Computed values

Compound & Space group & System & lab value & Theory & Result \\
\hline
Fe3OsB4 & Pm & (001) biaxial strain, ε = +2% & - & GGA-PBE & atomic volume 8.7 Å3/atom \\
orthorhombic ZnSb & Pbca & at 8 GPa & ZnSb (Pbca) at ambient pressure: density 6.383 g/cm³; ZnSb (orthorhombic ZnSb, Pbca): a = 6.205, b = 7.746, c = 8.103 Å (300 K, powder XRD, on the paper's own axes) & GGA-PBEsol & unit-cell parameter a 5.912 Å; cell length b 7.449 Å; unit-cell edge length c 7.741 Å; ρ 7.292 g/cm3; average nearest-neighbour interatomic distance 2.541 Å; shortest center-to-vertex distance in the Sb coordination polyhedron 2.541 Å \\
TiHfO4 & R-3m & - & - & GGA-PBEsol & atomic volume 9.8 Å3/atom \\
PbGeSi14 & P-42m & - & - & PET-OMAD-S (machine-learned potential) & Voigt–Reuss–Hill shear modulus 42.54 GPa; Young's modulus (Voigt–Reuss–Hill average) 108.5 GPa; elastic stiffness coefficient c11 120.5 GPa; elastic stiffness coefficient c12 59.83 GPa; elastic stiffness coefficient c13 59.60 GPa; elastic stiffness coefficient c33 122.6 GPa \\
SnAuNa2 & F-43m & - & - & r²SCAN & ρ 7.114 g/cm3; average nearest-neighbour interatomic distance 3.015 Å; unit-cell parameter a 6.964 Å; mean Na-site bond distance (CN = 8) 3.015 Å \\
WS2 & - & isolated sheet & - & LDA & unit-cell parameter a 3.122 Å; average nearest-neighbour interatomic distance 2.383 Å; geometric thickness (center to center of the outermost atoms) 3.118 Å; shortest center-to-vertex distance in the W coordination polyhedron 2.383 Å; longest W–neighbour distance in the first coordination sphere 2.383 Å \\
γ-ZrH & P42/mmc & - & - & GGA-PBE & mean density of states in a window of roughly ±0.2 eV centred on EF 0.543 states/eV per atom; average Fermi velocity 3.533 10⁵ m/s \\
V3Rb3O8 & P-3m1 & - & - & r²SCAN & largest local spin magnetic moment μ_spin 1.770 μ_B \\
InSb3SeTe5 & Cm & - & - & MACE-MPA-0+D3(BJ) (machine-learned potential) & wavenumber of the lowest-lying optical phonon at the Brillouin zone centre (negative if imaginary) -25.29 cm⁻¹ \\
Zn2SSe & P3m1 & - & - & PET-OMat-S (machine-learned potential) & atomic volume 21.9 Å3/atom \\
Al2IrMn & P4/mmm & - & - & GGA-PBE & mean density of states in a window of roughly ±0.2 eV centred on EF 0.497 states/eV per atom; average Fermi velocity 4.159 10⁵ m/s; near-EF spin polarization -70.51 %; largest local spin magnetic moment μ_spin 1.875 μ_B \\
ScGeSe2I & I-4m2 & (001) biaxial strain, ε = -0.8% & - & SevenNet-l3i5 (machine-learned potential) & strain energy Es 0.794 meV per atom; average in-plane stress (σxx + σyy)/2 (tensile > 0) -0.512 GPa \\
LiNaH2 & P4/mmm & (001) biaxial strain, ε = +1% & - & GW (G0W0@PBE) & computed electronic band gap 5.73 eV \\
In3AlO6 & R3 & (0001) biaxial strain, ε = +0.8% & - & GGA-PBE & strain energy Es 1.583 meV per atom; average in-plane stress (σxx + σyy)/2 (tensile > 0) 2.785 GPa \\
Al2GaN3 & Immm & (001) biaxial strain, ε = -1% & - & GGA-PBE & static relative permittivity 26.3 \\
δ-WN & - & - & - & GGA-PBEsol & ΘD (elastic) 514.7 K \\